First-principles data

With DFT-PBEsol, we obtain for monoclinic Zn2SnCd2Te5 (space group Cm) (Cm chemical order, 53% hetero-pairs) a volume of 32.4 Å³/atom.
With DFT (LDA), we obtain for tetragonal Ga3ZnIr4 (space group P4/mmm) a volume of 13.4 Å³/atom.
With SevenNet-l3i5 (machine-learned potential), we obtain for orthorhombic Cd3STe2 (space group Imm2) (-2% (001) biaxial strain) a volume of 32.2 Å³/atom.
Calculations on orthorhombic RbCNS (space group Pbcm) with DFT (LDA) yield a volume of 20.7 Å³/atom.
With SCAN+rVV10, we obtain for monoclinic Bi4Ag2Ba3 (space group C2/m) a volume of 34.6 Å³/atom.
Calculations on trigonal Bi2PbO6 (space group P-31m) with MACE-MPA-0 (machine-learned potential) yield a volume of 16.7 Å³/atom.
Calculations on C6H4S4 (space group P21/c) with r2SCAN+D3(BJ) yield a volume of 13.6 Å³/atom. When it is measured, the volume is 13.96 Å³/atom (150 K, diffraction).
Calculations on tetragonal ZnCo (space group P4/mmm) with DFT-r2SCAN (remark: doubtful: it relaxed to a cell whose proportions differ from the given one's by over 8%) yield a volume of 12.1 Å³/atom.
With vdW-DF-cx, we obtain for tetragonal K2TeCl4Br2 (space group I4/mmm) a volume of 30.9 Å³/atom.
With DFT-PBEsol, we obtain for rhombohedral WNb2Hf2C5 (space group R3m) (-0.8% (0001) biaxial strain) a volume of 11.2 Å³/atom.
Calculations on tetragonal BaTiO3 (space group P4mm) with PET-OMat-S (machine-learned potential) yield a volume of 13.5 Å³/atom. Experiment gives it a volume of 12.86 Å³/atom (diffraction).
Calculations on orthorhombic ordered Sc4As0.5P0.5Bi3 (space group Immm) (-1% (100) biaxial strain) with DFT-PBEsol yield a volume of 24.0 Å³/atom.